Simulation summary

δ-CsPbI3 [Pnma] by DFT (r2SCAN) → E$_{form}$ -1.2 eV/atom; vs lab value: formation enthalpy = -1.117 eV/atom (solution calorimetry in DMSO)
Na2B8O13 [P21/c] by revPBE (remark: it relaxed far from the starting structure) → E$_{form}$ -2.3 eV/atom; vs lab value: formation enthalpy = -5902.8 kJ/mol, or -2.6599 eV/atom (298 K)
CeB$_6$ [Pm$\bar{3}$m] by r2SCAN+rVV10 → E$_{form}$ -0.6 eV/atom; vs lab value: formation enthalpy = -81 kcal/mol (298 K)
skutterudite CoAs$_3$ by r2SCAN+D3 → E$_{form}$ -0.3 eV/atom
rock-salt SmS [Fm-3m], 4f electrons in the valence by r2SCAN+rVV10 → E$_{form}$ -2.5 eV/atom; vs lab value: formation enthalpy = -430.9 kJ/mol (298 K)
HgF [I4/mmm] by MS2 → E$_{form}$ -1.1 eV/atom; vs lab value: formation enthalpy = -485 kJ/mol for Hg2F2 (298 K)
CeSn$_3$ [Pm$\bar{3}$m] by HSE06+D3 → E$_{form}$ -0.7 eV/atom; vs lab value: formation enthalpy = -49.08 kcal/mol (AuCu3 type, 298 K, DTA)
β-Ga$_2$O$_3$ [C2/m] by MS2 → E$_{form}$ -1.9 eV/atom; vs lab value: formation enthalpy = -1080 kJ/mol (298 K)
YAB (YAl3(BO3)4) [R32] by r2SCAN+D4 → E$_{form}$ -3.1 eV/atom
wolframite-type MnMoO$_4$ by DFT (r2SCAN) → E$_{form}$ -2.2 eV/atom; vs lab value: MnMoO4 (C2/m): formation enthalpy = -284.8 kcal/mol, or -2.058 eV/atom (298 K, solution calorimetry)
B1 BaSe by revTPSS → E$_{form}$ -2.2 eV/atom; vs lab value: formation enthalpy = -89 kcal/mol (298.15 K)
B2 YRh by optB86b-vdW → E$_{form}$ -0.9 eV/atom; vs lab value: formation enthalpy = -152.2 kJ/mol (powder, direct synthesis calorimetry at 1473 K)
C14 ZrAl$_2$ by PET-OMATPES (a learned potential that was trained on r2SCAN), at its own relaxed structure and not DFT's → E$_{form}$ -0.6 eV/atom; vs lab value: formation enthalpy = -168.9 kJ/mol (C14 Laves, MgZn2 type (hP12), 298 K, solution calorimetry in liquid Al)
quartz-type GaAsO$_4$ by r2SCAN+D4 → E$_{form}$ -1.7 eV/atom; vs lab value: formation enthalpy = -240.6 kcal/mol (298 K)
Zr$_5$Pb$_3$ [P6$_3$/mcm] by vdW-DF-cx → E$_{form}$ -0.3 eV/atom; vs lab value: formation enthalpy = -404 kJ/mol, or -0.524 eV per atom (give or take 0.032, by direct synthesis calorimetry)
Fe2GeO4 [Fd-3m] by DFT (r2SCAN) → E$_{form}$ -1.5 eV/atom
Ni$_3$TeO$_6$ [R3] by r2SCAN+rVV10 → E$_{form}$ -1.2 eV/atom; vs lab value: formation enthalpy = -1265 kJ/mol, or -1.311 eV/atom (powder, 298 K, transpiration vapour pressure)
SbSBr [Pnma] by PBE0 → E$_{form}$ -0.5 eV/atom
Sm$_4$GaSbS$_9$ [Aea2] by revPBE → E$_{form}$ -1.5 eV/atom
CsSbS$_2$ [P2$_1$/c] by DFT (r2SCAN) → E$_{form}$ -0.9 eV/atom
ThCr2Si2-type BaPd2As2 [I4/mmm] by DFT (LDA) → E$_{form}$ -0.8 eV/atom
monoclinic As2K3S8Sm [C2/c] by LAK → E$_{form}$ -1.1 eV/atom
L21 Ru$_2$TiGe by HSE06+D3 → E$_{form}$ -1.1 eV/atom
TmAu$_2$ [I4/mmm] by r2SCAN0 → E$_{form}$ -1.0 eV/atom